Computed values

SCAN+rVV10 gives Ga2SnGeSe2 (R3m) a mean atomic volume of 26.2 Å³ per atom. HSE06 predicts that In4AlSb5 (R3m) has a theoretical E_g^dir of 0.597 eV and a hole effective mass (harmonic mean over directions) of 0.085 mₑ. Experiment gives Mn2Sb (P4/nmm) a saturation moment per atom of 0.627 μB (tetragonal). r2SCAN predicts that Mn2Sb (P4/nmm) (remark: not the ground state) has a net magnetic moment μ of 2.53 μB per atom. r2SCAN predicts that LiVPtZn (F-43m) (remark: doubtful: the gap is so narrow that the bands may be inverted) has a hole effective mass (harmonic mean over directions) of 0.205 mₑ. optPBE-vdW gives SrCd2TeO6 (R-3) an electron effective mass m* of 0.29 mₑ. When InN (F-43m) is measured, the band gap is 0.61 eV (zincblende, direct). HSE06 predicts that InN (F-43m) has a theoretical band gap E_g of 0.48 eV. When Si3N4 (Fd-3m) is measured, the band gap is 4.8 eV (cubic spinel, powder, soft X-ray absorption and emission spectroscopy). GLLB-SC gives γ-Si3N4 a theoretical band gap E_g of 5.94 eV. vdW-DF2 predicts that Sr2SeI2 (P-3m1) has a heat of formation of -2.12 eV atom⁻¹.